Computed values

We ran PET-OMat-S (machine-learned potential) on hcp elemental silver [P6$_{3}$/mmc] ((0001)-plane biaxial strain: +3%, cell clamped out of plane) and found that its energy relative to the unstrained structure is 17.36 meV per atom and its mean in-plane stress σ$_{∥}$ (positive = tensile) is 4.700 GPa.

When Si$_{5}$Ge$_{3}$ [P$\bar{4}$3m] is calculated with HSE06, the calculated electronic band gap is 1.04 eV.

We ran r2SCAN on CuAu-ordered InGaSb$_{2}$ [P$\bar{4}$m2] and found that its volume per atom is 32.0 Å³ per atom.

We ran LDA on AlNbO4 [Cmmm] (+2% uniaxial strain along [001]) and found that its calculated electronic band gap is 1.49 eV.

We ran PET-OMAD-S (machine-learned potential) on InGaAlAs$_{3}$ [Imm2] (remark: without LO-TO splitting) and found that its highest-frequency Γ mode without LO–TO splitting is 352 1/cm.

When KLaRuO4 [I4mm] (+1.5% biaxial strain in the (001) plane) is calculated with SevenNet-0 (machine-learned potential), the energy relative to the unstrained structure is 2.761 meV per atom and the mean in-plane stress σ$_{∥}$ (positive = tensile) is 1.982 GPa.

We ran PBEsol on FePd$_{2}$Pt [Pmmm] (uniaxially strained by +0.8% along [010]) and found that its volume per atom is 14.1 Å³ per atom.

We ran PBEsol on HfTiO4 [Pc] (on the lattice of HfZrO4) and found that its average nearest-neighbour interatomic distance is 1.939 Å and its avg. NN distance at the Ti site (7 neighbors) is 2.151 Å.

Experiment gives Cs3Sb (cubic, Fm-3m) at ambient pressure a = 9.14 Å and a density of 4.4 g/cm³. We ran PBEsol on cubic caesium antimonide [Fm$\bar{3}$m] (at a pressure of 2 GPa) and found that its cell parameter a is 8.677 Å, its ρ$_{calc}$ is 5.292 g/cm3, its average nearest-neighbour interatomic distance is 3.757 Å, its minimum first-shell coordination distance d$_{min}$ of Cs is 3.757 Å, its longest Cs–neighbour distance in the first coordination sphere is 3.757 Å and its volume change is -11.69 %.

Measurements on SiO2 (P42/mnm) find a volume of 7.76 Å³/atom (diffraction). When stishovite (silicon dioxide) [P4$_{2}$/mnm] is calculated with PBE+U, the volume per atom is 8.0 Å³ per atom.

Experimentally, PbS0.5Se0.5 (alloy, Fm-3m) at ambient pressure has a band gap of 0.33 eV (300 K). When Pb2SSe [P4/mmm] (at 4 GPa) is calculated with HSEsol, the calculated E$_{g}$ (direct) is 0.412 eV.

We ran PBEsol on GaB$_{4}$P$_{5}$ [Cm] (+1.2% biaxial strain parallel to (001)) and found that its hole effective mass (harmonic mean over directions) is 0.311 m₀, its energy relative to the unstrained structure is 3.749 meV per atom and its mean in-plane stress σ$_{∥}$ (positive = tensile) is 3.868 GPa.

We ran SevenNet-0 (machine-learned potential) on Hf$_{6}$AlC$_{7}$ [R$\bar{3}$m] and found that its bulk modulus K is 243 GPa.

When PtNiSi2 [Pmc21] is calculated with PBEsol, the longest Ni–neighbour distance in the first coordination sphere is 2.779 Å.

When H$_{4}$MgZnO$_{4}$ [C2/m] (lattice parameters set to H$_{4}$MgCdO$_{4}$ values) is calculated with HSE06@PBE, the calculated E$_{g}$ (direct) is 4.848 eV.

We ran PET-OMAD-S (machine-learned potential) on Nb$_{3}$Sn (triniobium tin) [Pm$\bar{3}$m] (remark: doubtful: the cell is unstable against strain in DFT) and found that its C$_{11}$ is 139.0 GPa, its C$_{12}$ is 171.6 GPa and its C$_{44}$ is 87.12 GPa.